Calculated properties

Measurements on unstrained AgAlTe2 (I-42d) find a volume of 29.31 Å³/atom (diffraction). Within AM05, AgAlTe2 (I-42d) (-0.8% biaxial strain in the (110) plane) is found to have a volume of 30 Å³/atom.

1T-MnSe₂ (+0.75% isotropic strain within the (0001) plane) was studied in r2SCAN+rVV10, where its a-axis lattice constant equals 3.599 angstrom, its unit cell dimension c equals 5.611 angstrom, its mass density equals 5.616 g/cm³, its mean NN distance equals 2.492 angstrom, its shortest Se–neighbor distance in the first coordination shell equals 2.492 angstrom and its largest Se–ligand distance in the first coordination shell equals 2.492 angstrom.

Within r2SCAN, Pb₄ZnS₅ (R-3m) is found to have an electron effective mass of 0.28 m₀.

ordered Ti₀.₅Zr₀.₅Cu (P4mm) was studied in MS-B86bl, where its DOS near E_F (about ±0.2 eV) equals 0.632 states/eV per atom and its average band velocity magnitude at E_F equals 4.037 10⁵ m/s.

K₂Tl₃InI₆ (C2) was studied in HSE06 (remark: without LO-TO splitting), where its ω_max(Γ) equals 104 cm^-1.

AlRh2NiC (P4/mmm) was studied in MACE-MPA-0 (machine-learned potential), where its volume equals 12 Å³/atom.

In the lab, NaYS2 (R-3m) shows a band gap of 4.01 eV (doped, band edge in photoluminescence excitation). NaYS₂ (R-3m) was studied in LDA, where its calculated energy gap equals 2.0 eV.

CdZn₃SeTeS₂ (Pmm2) was studied in PBEsol, where its electron effective mass equals 0.11 m₀.

TiSi3C4 (P3m1) was studied in PET-OMat-S (machine-learned potential), where its bulk modulus equals 188 GPa.

NbCd₂ (P6/mmm) was studied in HISS+SOC, where its lowest q = 0 optical phonon frequency ν_opt (minus sign if imaginary) equals 43.54 cm^-1.

Within r2SCAN+D3(BJ), ordered Hf₀.₅Ti₀.₅Te₂ (P2/m) is found to have a ΔE_f of -0.9 eV per atom.

TiNb₂Al₉ (Fmmm) was studied in HSE06, where its bulk modulus equals 129 GPa.

Ga₃AlN₃Sb (Amm2) was studied in PBEsol, where its calculated energy gap equals 0.0 eV.

Cu₂CdCl₄ (P-42m) (at the lattice parameters of Cu₂ZnCl₄) was studied in r2SCAN+D3(BJ) (remark: doubtful), where its total (electronic + ionic) dielectric constant equals 8.

Within PBEsol, SnHgSe₂ (R3m) is found to have a ΔE_f of -0.3 eV per atom.

La3FeRu2Co6 (C2/m) was studied in PBEsol+DMFT, where its largest lasting magnetic moment of any d shell in the paramagnetic regime equals 2.128 μ_B and its largest instantaneous d-electron local moment equals 2.525 μ_B.

LaSi₃ (Pmmn) was studied in r2SCAN, where its volume equals 20 Å³/atom.

K₂H₂Se (C2/c) was studied in MACE-MPA-0 (machine-learned potential), where its volume equals 25 Å³/atom.

Within LDA, Nb₂CrRu (Fm-3m) is found to have a volume of 15 Å³/atom.

Within r2SCAN+D4+SOC, black P (Cmce) is found to have a DOS near E_F (about ±0.4 eV) of 0.043 states/eV per atom.

SrCaNi₂C₂ (Fmmm) was studied in BLYP, where its DOS near E_F (about ±0.4 eV) equals 0.480 states/eV per atom and its highest zone-center phonon frequency of the computed cell equals 760.3 cm^-1.

Ba₂RuZnO₆ (Fm-3m) (uniaxial strain ∥ [111]: +1%) was studied in HSE06 (remark: not the ground state), where its volume equals 13 Å³/atom.

Cs₂NaInH₆ (Fm-3m) (under 3 GPa pressure) was studied in PBEsol+D3(BJ)-ATM, where its lowest q = 0 optical phonon frequency ν_opt (minus sign if imaginary) equals 91.74 cm^-1, its average electronic part of the relative permittivity equals 4.466, its polarization-averaged long-wavelength refractive index equals 2.113 and its linear birefringence (e-ray index minus o-ray index) equals 0.000.

Ca₂YS₃ (P-3m1) (uniaxial strain ∥ [0001]: -3%) was studied in PET-OMat-S (machine-learned potential), where its strain energy equals 5.774 meV atom⁻¹ and its applied uniaxial stress (σ > 0 for tension) equals -2.698 GPa.

Within SevenNet-l3i5+D3(BJ) (machine-learned potential), MgAu₂F₈ (C2/m) (-4.5% isotropic strain within the (001) plane) is found to have a lowest q = 0 optical phonon frequency ν_opt (minus sign if imaginary) of -44.84 cm^-1.

Na2CdI4 (Cmmm) was studied in r2SCAN+D4, where its total (electronic + ionic) dielectric constant equals 7.

ScTi₂B₆ (P6/mmm) was studied in RPA@r2SCAN, where its ΔE_f equals -1.0 eV per atom.

Within revPBE0, ordered In₀.₇₅Al₀.₂₅N (Pm) is found to have a volume of 14 Å³/atom.

Measurements on GaN (P63mc) find a volume of 11.52 Å³/atom (diffraction). wurtzite GaN (P6₃mc) was studied in GFN1-xTB (tight binding), where its volume equals 13 Å³/atom.

Within GFN1-xTB (tight binding), ZrSe₃ (P2₁/m) is found to have a lowest q = 0 optical phonon frequency ν_opt (minus sign if imaginary) of 47.10 cm^-1.

Within EAM (force field), CuAl₅ (P2/m) (remark: without LO-TO splitting) is found to have an ω_max(Γ) of 307 cm^-1.

BaSi₆N₈O (Imm2) (-2.4% isotropic strain within the (001) plane) was studied in r2SCAN, where its strain energy equals 19.82 meV atom⁻¹ and its mean in-plane stress (negative in compression) equals -11.39 GPa.